Simulation summary

We ran LDA on ErSi2 (space group P6/mmm) (-3% biaxial strain in the (0001) plane) (remark: doubtful) and found that its magnetic moment is 0.81 Bohr magnetons per atom.
When monoclinic Sr3Si2As4 (space group C2/c) is calculated with PBEsol, the electron band mass is 0.41 m₀.
We ran RPBE on ε-TaN (space group P-62m) (uniaxial strain ε = +0.8% along [0001]) and found that its average DOS within approximately ±0.2 eV of the Fermi level is 0.094 states/eV per atom.
We ran PBE on an atomically thin sheet of ordered SiAs0.5P0.5 and found that its calculated minimum vertical band gap is 1.846 eV.
We ran GFN1-xTB (tight binding) on monoclinic GeSi2N4 (space group Cc) (uniaxial strain ε = +0.5% along [010]) (remark: doubtful) and found that its directional harmonic mean hole mass ⟨1/mh*⟩⁻¹ is 2.773 m₀.
When orthorhombic Zr2Ni2ZnGe (space group Amm2) (uniaxial strain ε = -2% along [010]) is calculated with MACE-MPA-0 (machine-learned potential), the strain energy per atom is 3.565 meV atom⁻¹ and the uniaxial stress (tension positive) is -3.767 GPa.
When cubic ordered Sn0.5Si0.5O2 (space group F-43m) is calculated with HSE06@PBE, the calculated minimum vertical band gap is 4.940 eV.
We ran MACE-MPA-0 (machine-learned potential) on TaMoIr3Co3 (space group Amm2) (-0.75% biaxial strain in the (010) plane) and found that its strain energy per atom is 2.499 meV atom⁻¹ and its avg. in-plane stress (+ = tension) is -3.976 GPa.
We ran PBEsol on NbWCr2N2 (space group P4/nmm) (+1.5% biaxial strain in the (100) plane) and found that its cell volume per atom is 10.9 A^3/atom.
We ran PW91 on rock-salt VN (space group Fm-3m) and found that its VRH Poisson's ratio is 0.283, its polycrystalline longitudinal sound velocity is 9.333 km s⁻¹, its isotropic aggregate VS is 5.136 km s⁻¹ and its θD^el is 826.1 K. When it is measured, the Debye temperature is 420 K (B1, calorimetric, computed per mole of metal atoms, not per mole of all atoms, low-temperature specific heat). When VN (Fm-3m) is measured, the Poisson's ratio is 0.256 (film, VRH average of measured elastic constants).
When alpha-Sn (space group Fd-3m) is calculated with r2SCAN, the average DOS within approximately ±0.2 eV of the Fermi level is 0.030 states/eV per atom, the GH is 25.34 GPa, the Young's modulus E in the Hill approximation is 63.54 GPa, the c11 is 66.86 GPa, the c12 is 31.13 GPa and the c44 is 32.02 GPa. In the lab, it shows a C11 of 69 GPa (inelastic neutron scattering), a C12 of 33 GPa (inelastic neutron scattering data) and a C44 of 36.2 GPa (gray tin, 300 K). In the lab, Sn (I41/amd) shows a Young's modulus of 55 GPa (polycrystal, rolled). In the lab, Sn (β, I41/amd) shows a shear modulus of 18.4 GPa (293 K).
We ran PET-OMAD-S (machine-learned potential) on cubic ordered Sc0.5Ga0.5N (space group Fd-3m) and found that its total energy with respect to the R-3m-ordered phase is 5.453 meV atom⁻¹.
We ran HSE06@PBE on Ga8Te2Se5S (space group P3m1) (-1.5% uniaxial strain along [11-20]) and found that its calculated minimum vertical band gap is 0.917 eV.
When trigonal CoAg2Al5 (space group P-3m1) (uniaxial strain ε = -0.8% along [0001]) is calculated with PBE, the magnetic moment is 0.08 Bohr magnetons per atom.
When orthorhombic perovskite ScAlO3 (biaxially strained by +2.4% in the (001) plane, cell otherwise fixed) is calculated with revPBE, the calculated band-gap energy is 4.55 eV.
We ran HSE06 on an atomically thin sheet of ordered Sb2S1.5Se1.5 (biaxial strain ε∥ = +2%) (remark: doubtful) and found that its valence band maximum below the vacuum level is 6.11 eV.